- Mn3Co3AsSb2 (P-62m, no. 189): PBE average volume per atom 14.5 Å^3/atom
- FeB-type MnB (Pnma): PBE average volume per atom 8.4 Å^3/atom [expt.: volume = 8.59 Å³/atom (300 K, diffraction)]
- Pt (platinum) (Fm-3m, no. 225): rSCAN average volume per atom 15.3 Å^3/atom [expt.: volume = 15.08 Å³/atom (diffraction)]
- L10 CoPt (P4/mmm): MEAM (force field) average volume per atom 13.5 Å^3/atom [expt.: volume = 13.34 Å³/atom (diffraction)]
- W3Ge2Si4 (C2/m, no. 12): rev-vdW-DF2 average volume per atom 14.4 Å^3/atom
- MgSnO2 (P21/m): SevenNet-l3i5 (machine-learned potential) (remark: doubtful: it relaxed to a cell whose proportions differ from the given one's by over 8%) average volume per atom 18.5 Å^3/atom
- fcc ruthenium: SCAN average volume per atom 13.2 Å^3/atom [expt.: Ru (P63/mmc): volume = 13.55 Å³/atom (diffraction)]
- Fe2P-type Pt2Ge: SevenNet-0 (machine-learned potential) average volume per atom 15.9 Å^3/atom
- MnFeNi6 (Fm-3m, no. 225): PET-OMat-S (machine-learned potential) average volume per atom 11.2 Å^3/atom
- rock-salt tin telluride (Fm-3m, no. 225): PBE average volume per atom 32.9 Å^3/atom [expt.: volume = 31.45 Å³/atom (diffraction)]
- PbZrO3 (Amm2): PBEsol average volume per atom 14.4 Å^3/atom [expt.: volume = 14.36 Å³/atom (diffraction)]
- Mo2N (R-3m): PET-OMAD-S (machine-learned potential) average volume per atom 11.6 Å^3/atom [expt.: Mo2N (I41/amd): volume = 11.76 Å³/atom (diffraction)]
- ordered Sn0.75Si0.25 (I-42d, no. 122): GFN1-xTB (tight binding) average volume per atom 20.1 Å^3/atom
- theta-Al2Cu (I4/mcm): PBEsol average volume per atom 14.5 Å^3/atom [expt.: volume = 14.96 Å³/atom (diffraction)]
- CdCl2 (cadmium chloride) (P-3m1, no. 164): vdW-DF-C09 average volume per atom 24.0 Å^3/atom [expt.: CdCl2 (R-3m): volume = 24.94 Å³/atom (diffraction)]
- Nb3VN4 (P-6m2, no. 187): PBEsol average volume per atom 9.9 Å^3/atom
- ScInO3 (R3c, no. 161): PBE average volume per atom 12.6 Å^3/atom
- B1 lanthanum monotelluride: PBEsol average volume per atom 32.5 Å^3/atom [expt.: volume = 33.11 Å³/atom (diffraction)]
- Fe2SeTe (P-6m2): PET-OMat-S (machine-learned potential) average volume per atom 18.1 Å^3/atom
- cubic BaZrO3 (Pm-3m): optB88-vdW average volume per atom 15.1 Å^3/atom [expt.: volume = 14.73 Å³/atom (diffraction)]
- Ca2ZnN2 (I4/mmm): PBE average volume per atom 16.3 Å^3/atom [expt.: volume = 16.26 Å³/atom (diffraction)]
- KLaSn2O6 (Amm2, no. 38): SevenNet-l3i5 (machine-learned potential) average volume per atom 13.8 Å^3/atom
- Sn3O4 (tritin tetroxide) (P42/mbc, no. 135): MACE-MPA-0 (machine-learned potential) average volume per atom 17.3 Å^3/atom
- ordered Sn0.5Si0.5O2 (P21, no. 4): rigid-ion Morse (force field) (remark: doubtful: it relaxed to a cell whose proportions differ from the given one's by over 8%) average volume per atom 14.5 Å^3/atom
- MnFeGaAs (P21): PBEsol average volume per atom 12.6 Å^3/atom
- Fe2PCl (P4mm, no. 99): LDA (remark: doubtful) average volume per atom 15.1 Å^3/atom
- NiAgAl2 (R3m, no. 160): MACE-MPA-0 (machine-learned potential) average volume per atom 15.0 Å^3/atom
- CdI2-type iron(II) bromide: rVV10 average volume per atom 25.0 Å^3/atom [expt.: volume = 25.63 Å³/atom (293 K, diffraction)]
- ordered HgTe0.75Se0.25 (P-43m, no. 215): PBEsol average volume per atom 33.1 Å^3/atom
- ferroelectric lithium niobate (R3c, no. 161): PBEsol average volume per atom 10.5 Å^3/atom [expt.: volume = 10.61 Å³/atom (293 K, diffraction)]
- MgCd4HgSe3S3 (Cm, no. 8): SevenNet-0 (machine-learned potential) average volume per atom 27.7 Å^3/atom
- tetragonal silver gallium sulfide: PBEsol average volume per atom 20.9 Å^3/atom [expt.: volume = 21.15 Å³/atom (diffraction)]